DFT results

* Ti2NbVO8 (C222, #21): PBE formation energy per atom -2.78 eV per atom
* TaMo3CN3 (P3m1, #156): PET-OMat-S (machine-learned potential) formation energy per atom -0.51 eV per atom
* AlGaN2 (Cm): r2SCAN (remark: doubtful: it includes the strain energy of another functional's geometry) formation energy per atom -1.14 eV per atom
* InSbTe3 (R3m, #160): optB88-vdW (remark: doubtful: it includes the strain energy of another functional's geometry) formation energy per atom -0.17 eV per atom
* Ta3Si2Ge4 (C2, #5): r2SCAN (remark: doubtful: it includes the strain energy of another functional's geometry) formation energy per atom -0.25 eV per atom
* ilmenite-type calcium tin oxide: LDA (remark: doubtful: it includes the strain energy of another functional's geometry) formation energy per atom -2.61 eV per atom
* AuCoNi2Sn4 (P2/m, #10): PET-OMat-S (machine-learned potential) formation energy per atom -0.18 eV per atom
* Hg3Mg3SeS5 (P31m): PBEsol formation energy per atom -0.77 eV per atom
* ferroelectric LiNbO3 (R3c): LDA (remark: doubtful: it includes the strain energy of another functional's geometry) formation energy per atom -2.91 eV per atom [observed: formation enthalpy = -1342 kJ/mol, or -2.782 eV/atom (rhombohedral, powder, 298 K, oxide melt solution calorimetry with thermochemical cycle)]
* 1T'-molybdenum(IV) telluride, two-dimensional structure, 1 monolayer: LDA (remark: doubtful: it includes the strain energy of another functional's geometry) formation energy per atom -0.15 eV per atom
* H16As3PF4 (Cm, #8): PBE+D3(BJ) formation energy per atom -0.43 eV per atom
* Sb4S3Te3 (Cm, #8): revPBE+D3 (remark: doubtful: it includes the strain energy of another functional's geometry) formation energy per atom -0.18 eV per atom